| formula | space group | case | expt. | functional | volume [Å³ per atom] |
|---|---|---|---|---|---|
| TiZrBa₂O₆ | P4/mmm | -1.5% uniaxial strain parallel to [001] | - | rigid-ion Morse (force field) | 13.8 |
| Mg3Zn2O5 | R-3m | - | - | rigid-ion Morse (force field) | 9.3 |
| Mo₃WZr₂N₆ | P3m1 | (11-20) in-plane biaxial strain of +2% | - | GGA-PBEsol | 10.8 |
| PtGe (platinum monogermanide) | F-43m | at a pressure of 4 GPa | PtGe (Pnma) at ambient pressure: volume = 16.08 Å³/atom (diffraction) | GGA-PBEsol | 20.7 |
| TiAl | R-3m | - | - | LDA | 15.9 |
| RhMn | Pm-3m | - | volume = 14.20 Å³/atom (diffraction) | r²SCAN | 14.0 |
| CoNiGeSi | Pmc21 | -2% uniaxial strain along [001] | - | GGA-PBEsol | 12.3 |
| VNb₄Se₈ | P6₃/mmc | at a pressure of 4 GPa | - | GGA-PBEsol | 18.8 |